Cd6S5Se (Cm), +2% biaxial strain in the (001) plane by PBEsol => cell parameter a 15.64 Å, length of lattice vector b 4.242 Å, cell parameter along the c axis 9.656 Å, density 4.918 g/cc, average nearest-neighbor distance 2.544 Å, minimum distance from Se to its nearest neighbors 2.621 Å
ZrPdSn (F-43m) by HSE06 => calculated energy band gap 0.75 eV
Ga5AlP4As2 (Cm) by GW (G0W0@PBE) => calculated Eg^dir 2.217 eV
TiO2 (Fd-3m) by PET-OMat-S (machine-learned potential) => mean atomic volume 24.8 Å3/atom; vs experiment: TiO2 (P42/mnm): volume = 10.39 Å³/atom (diffraction)
gallium mononitride by GW (G0W0@LDA) => calculated Eg^dir 3.256 eV; vs experiment: band gap = 3.4 eV (wurtzite, optical)
Mg2Cu (Fddd, #70) by EAM (force field) (remark: doubtful: it relaxed to a cell whose proportions differ from the given one's by over 8%) => mean atomic volume 19.6 Å3/atom; vs experiment: volume = 18.22 Å³/atom (diffraction)
LiCd2 (P6/mmm) by PET-OMat-S (machine-learned potential) => bulk modulus K 37 GPa
Ge2ZrSnO6 (R3m) by PBE0@PBE => calculated energy band gap 4.38 eV